First-principles data

Q: What does GGA-PBEsol give for orthorhombic ordered Mg₀.₅Zn₀.₅O (space group Pmmn) (under 12 GPa)?
A: The volume is 9.0 Å³/atom.

Task: estimate the r2SCAN+D3(BJ) result for monoclinic CaCdF₂Cl₂ (space group P2/m).
Answer: volume 19.6 Å³/atom

Q: What does r2SCAN+rVV10 give for θ-alumina (space group C2/m) (uniaxial strain ε = -1% along [010])?
A: The volume is 9.3 Å³/atom.
In experiments on unstrained Al2O3 (C2/m), the volume is 9.37 Å³/atom (diffraction).

Task: estimate the MACE-MPA-0 (machine-learned potential) result for cubic MnRhCoSi (space group F4̄3m).
Answer: volume 12.4 Å³/atom

Task: estimate the r²SCAN result for hexagonal La₂CSe (space group P6₃/mmc).
Answer: volume 25.1 Å³/atom

Task: estimate the MS1 result for orthorhombic Na₂POF₅ (space group Imm2).
Answer: volume 14.6 Å³/atom

Q: What does r²SCAN give for rhombohedral BiGaF₆ (space group R3̄) (biaxially strained by +0.5% in the (112̄0) plane)?
A: The volume is 14.6 Å³/atom.

Task: estimate the PET-OMAD-S (machine-learned potential) result for hexagonal SrPtZn (space group P6̄m2).
Answer: volume 22.9 Å³/atom

Q: What does r2SCAN+SOC give for TaNbPd4 (space group Pmmm)?
A: The volume is 15.6 Å³/atom.

Task: estimate the HSE06 result for tetragonal ordered Hf₁.₅Zr₀.₅CN (space group P4mm).
Answer: volume 12.1 Å³/atom

Task: estimate the OFR2 result for monoclinic Pt₂Cu (space group C2/c).
Answer: volume 14.0 Å³/atom

Task: estimate the PET-OMat-S (machine-learned potential) result for tetragonal BiAsO₄ (bismuth arsenate) (space group I4₁/a).
Answer: volume 13.1 Å³/atom
Measurements on it find a volume of 12.58 Å³/atom (diffraction).

Q: What does SevenNet-0 (machine-learned potential) give for orthorhombic ordered CuIn₀.₅Ga₀.₅SeS (space group Fmm2) (uniaxial strain ε = -0.75% along [010])?
A: The volume is 22.0 Å³/atom.

Q: What does r²SCAN give for Ta4W3 (space group I4/mmm)?
A: The volume is 17.0 Å³/atom.

Task: estimate the revTPSS result for tetragonal GeSbO₂I (space group I4mm).
Answer: volume 18.8 Å³/atom

Q: What does HSE06 give for MgHgGe2As4 (space group I-4)?
A: The volume is 25.0 Å³/atom.

Q: What does r²SCAN give for tetragonal ordered Mg₀.₅Hg₀.₂₅Zn₀.₂₅S (space group I4̄2m)?
A: The volume is 22.6 Å³/atom.

Q: What does AM05 give for monoclinic Ag₂Te₂Se (space group C2/m)?
A: The volume is 25.4 Å³/atom.

Q: What does optB88-vdW give for triclinic ordered Si₀.₇₅Ge₀.₂₅S₁.₅Se₀.₅ (space group P1)?
A: The volume is 25.2 Å³/atom.

Q: What does HSE06 give for TiAg2Au (space group Fmmm) (remark: doubtful)?
A: The volume is 17.7 Å³/atom.

Task: estimate the GGA-PBEsol result for MgCu2Ga2S5 (space group Cm).
Answer: volume 19.1 Å³/atom

Q: What does LDA give for tetragonal ordered LiMg₀.₅Zn₀.₂₅Cd₀.₂₅As (space group I4̄2m)?
A: The volume is 18.3 Å³/atom.

Q: What does GGA-PBEsol give for HgCd4SSe4 (space group Imm2)?
A: The volume is 27.5 Å³/atom.

Task: estimate the r2SCAN+SOC result for antiperovskite Sc₃InN (space group Pm3̄m) (uniaxial strain ε = -2.4% along [110]).
Answer: volume 17.4 Å³/atom
As measured, unstrained Sc3InN (Pm-3m) has a volume of 17.60 Å³/atom (diffraction).